Calculated properties

MgPb4SSe4 [No. 160] by HSE06 => calculated smallest direct gap 1.720 eV, hole mass (harmonic mean over directions) 0.783 m_e
CoNi3Cu2 [P2/m] by MS-B86bl => net moment 0.6 μB per atom
ordered Zn0.5Hg0.5O [No. 166] by r²SCAN => volume 13 Å³ per atom
AgZnAlS3 [No. 8] by PBEsol (remark: without LO-TO splitting) => top optical phonon 471 cm⁻¹
TiMnTe4 [No. 164] by rVV10 => net moment 0.5 μB per atom
KLiMgTe2 [I-4m2] by PBEsol => birefringence (extraordinary less ordinary index) -0.042
B2Al2N3As [No. 35] by r²SCAN => density 3.870 g/cm³, mean distance to the nearest neighbour 1.765 Å, lattice constant a 6.056 Å, lattice constant b 6.086 Å, lattice constant c 4.482 Å, mean distance from the B site to its 4 nearest neighbours 1.792 Å
HgIn4As4Se [No. 160] by HSE06 => calculated band gap 0.3 eV
GaNbO4 [No. 63] by r²SCAN (remark: without LO-TO splitting) => top optical phonon 916 cm⁻¹
Cs2KMoBr4F2 [No. 139] by PBEsol => highest zone-centre vibration of the computed cell 489.6 cm⁻¹
TiV3CN3 [Pm-3m] by rMS-RPBEl => density of states within about 0.2 eV of the Fermi level 0.681 states/eV per atom
Zr2CuPdAl2 [No. 12] by PBEsol+SOC (remark: doubtful: a missing or small moment may come from starting with too little spin, or none) => net moment 0.0 μB per atom
YIr [No. 194] by PET-OMat-S (machine-learned potential) => bulk modulus 108 GPa
V4CrNi [P4/mmm] by HSE06 => bulk modulus 229 GPa
Cd3Zn2Se3STe [No. 8] by HSE06 => calculated band gap 1.3 eV
MgCdSn2O6 [No. 6] by MACE-MPA-0 (machine-learned potential) => energy of formation -1.8 eV per atom
PbGe2Si2 [No. 160] by SevenNet-l3i5 (machine-learned potential) => energy of formation 0.3 eV per atom
SnZrPb2O7 [No. 5] by r²SCAN (remark: without LO-TO splitting) => top optical phonon 670 cm⁻¹
Na4Be4AsP3 [I4mm] by r2SCAN+D3(BJ)-ATM => hole mass (harmonic mean over directions) 0.366 m_e, highest zone-centre vibration of the computed cell 595.3 cm⁻¹, energy of mixing from NaBeP and NaBeAs in the P4/nmm structure 1.800 meV/atom
ZrS2 [No. 61] by r²SCAN (remark: without LO-TO splitting) => top optical phonon 401 cm⁻¹ [expt.: ZrS2 (P-3m1): highest zone-centre phonon = 335 cm⁻¹ (Raman at room temperature)]
MgAuCu2 [No. 119] by EAM (force field) => elastic constant C11 125.0 GPa, elastic constant C12 136.8 GPa, elastic constant C13 106.0 GPa, elastic constant C33 153.9 GPa, elastic constant C44 37.71 GPa
Sr2PbSiCl2 [C2/c] by r²SCAN => highest zone-centre vibration of the computed cell 323.7 cm⁻¹
Ti2CoGa3 [No. 123] by r²SCAN => volume 14 Å³ per atom
Rh2O3(II)-type In2O3, (001) plane strained biaxially by +4.5% by PBEsol => calculated smallest direct gap 0.456 eV [expt.: unstrained In2O3 (Ia-3): optical gap = 3.7 eV]
In8P3As4Sb [Pm] by PBEsol => shear modulus (Hill average) 26.52 GPa, Young's modulus (Hill average) 68.87 GPa, Poisson's ratio (Hill average) 0.299, Vickers hardness (empirical estimate) 4.004 GPa, longitudinal speed of sound in a polycrystal 4.162 km/s, transverse speed of sound in a polycrystal 2.230 km/s
Pb2SSe [R-3m] by MS0 => volume 28 Å³ per atom
MoCu2 [No. 15] by SOGGA => density of states within about 0.2 eV of the Fermi level 0.679 states/eV per atom
Nb2Ti3Ir [No. 166], cell parameters taken from Zr2Ti3Ir by r²SCAN => mean distance to the nearest neighbour 2.709 Å, mean distance from the Nb site to its 16 nearest neighbours 3.196 Å
ordered Hf0.75Ti0.25P [No. 156], at 7.5 GPa by HSE06 => calculated band gap 0.0 eV
AgCr2BiCl8 [No. 97] by r²SCAN (remark: not the ground state; doubtful: two programs disagree under PBEsol) => largest spin moment on one atom 3.561 μB
Y3MgPt4Sb4 [P-43m] by PBEsol => density of states within about 0.4 eV of the Fermi level 0.290 states/eV per atom, shear modulus (Hill average) 47.04 GPa, Young's modulus (Hill average) 123.0 GPa, highest zone-centre vibration of the computed cell 225.9 cm⁻¹, energy of mixing from MgPtSb and YPtSb in the F-43m structure 24.80 meV/atom, Poisson's ratio (Hill average) 0.308
Ga2Al4P5As [P3m1] by PBEsol => static permittivity 11